diamond-cubic Ge (at 2 GPa) was studied in Tersoff (force field), where its volume equals 22.1 Å³ per atom. When Ge (Fd-3m) at ambient pressure is measured, the volume is 22.63 Å³/atom (diffraction).
Within PBEsol, chalcopyrite LiGaTe2 is found to have an elastic constant C33 of 41.49 GPa, an elastic constant C44 of 18.39 GPa, a Poisson's ratio (Hill average) of 0.316, a longitudinal speed of sound in a polycrystal of 3.133 km/s, a transverse speed of sound in a polycrystal of 1.626 km/s and an elastic Debye temperature of 175.6 K.
Within PET-OMat-S+D3(BJ) (machine-learned potential), BaCu2S2 (I4/mmm) is found to have a mean lattice thermal conductivity at 300 K of 2.063 W/(m K), a lattice thermal conductivity across the c axis at 300 K of 2.112 W/(m K), a lattice thermal conductivity along the c axis at 300 K of 1.966 W/(m K) and a mean lattice thermal conductivity at 300 K with a single isotope of each element of 2.072 W/(m K). In experiments on BaCu2S2 (I4/mmm), the thermal conductivity is 0.86 W/(m K) (polycrystal, 295 K, laser flash).
ZrO2 (P42/nmc) was studied in PBEsol, where its lattice constant a equals 3.587 Å, its lattice constant c equals 5.176 Å, its density equals 6.145 g/cm³, its mean distance to the nearest neighbour equals 2.077 Å, its shortest distance from O to its first shell of neighbours equals 2.077 Å and its longest distance from O to its first shell of neighbours equals 2.077 Å. When ZrO2 (P42/nmc) is measured, a = 3.599, c = 5.159 Å (powder X-ray diffraction) and the density is 6.09 g/cm³ (tetragonal, ceramic, Y2O3-stabilised).
Within r2SCAN, rock-salt LaSb (Fm-3m) is found to have a volume of 35.3 Å³ per atom. Experimentally, it has a volume of 34.17 Å³/atom (diffraction).
Within PBEsol on HSE06 bands+SOC, 2H-SiC (P63mc) (+3% biaxial strain in the (10-10) plane) is found to have an electron mobility at 300 K (mean over directions) of 1404 cm²/(V s), an electron mobility at 300 K (in the strained plane, on average) of 1537 cm²/(V s), an electron mobility at 300 K (normal to the strained plane) of 1139 cm²/(V s), a hole mobility at 300 K (mean over directions) of 415.7 cm²/(V s), a hole mobility at 300 K (in the strained plane, on average) of 205.3 cm²/(V s) and a hole mobility at 300 K (normal to the strained plane) of 836.3 cm²/(V s). Measurements on unstrained SiC (4H, P63mc) find an electron mobility of 950 cm²/(V s) (300 K, drift mobility) and a hole mobility of 115 cm²/(V s).
HfZrSi2O8 (I-4m2) was studied in PBE, where its volume equals 11.1 Å³ per atom.
Within PBEsol, CrB-type NbB (Cmcm) (-1% uniaxial strain along [010]) is found to have a lattice constant a of 3.285 Å, a lattice constant b of 8.603 Å, a lattice constant c of 3.157 Å, a density of 7.722 g/cm³, a mean distance to the nearest neighbour of 2.138 Å and a shortest distance from B to its first shell of neighbours of 1.879 Å. When NbB (Cmcm) is measured, a = 3.296, b = 8.722, c = 3.165 Å (polycrystal, 295 K, powder X-ray diffraction, on the paper's own axes). When unstrained NbB (Bf, orthorhombic, Cmcm) is measured, the density is 7.6 g/cm³.
Within r2SCAN, Ba2N (R-3m) ((0001) in-plane biaxial strain of -1.2%) is found to have a volume of 34.8 Å³ per atom. When unstrained Ba2N (R-3m) is measured, the volume is 35.03 Å³/atom (293 K, diffraction).
Within PET-OMAD-S (machine-learned potential), Cu3AlRh2O6 (C2/m) is found to have a bulk modulus of 177 GPa.
Na2O (Fm-3m) (at 7.5 GPa) was studied in PBE (remark: without LO-TO splitting), where its top optical phonon equals 345 cm⁻¹.
Within PET-OMAD-S (machine-learned potential), KSnBi (P63mc) (remark: without LO-TO splitting) is found to have a top optical phonon of 146 cm⁻¹.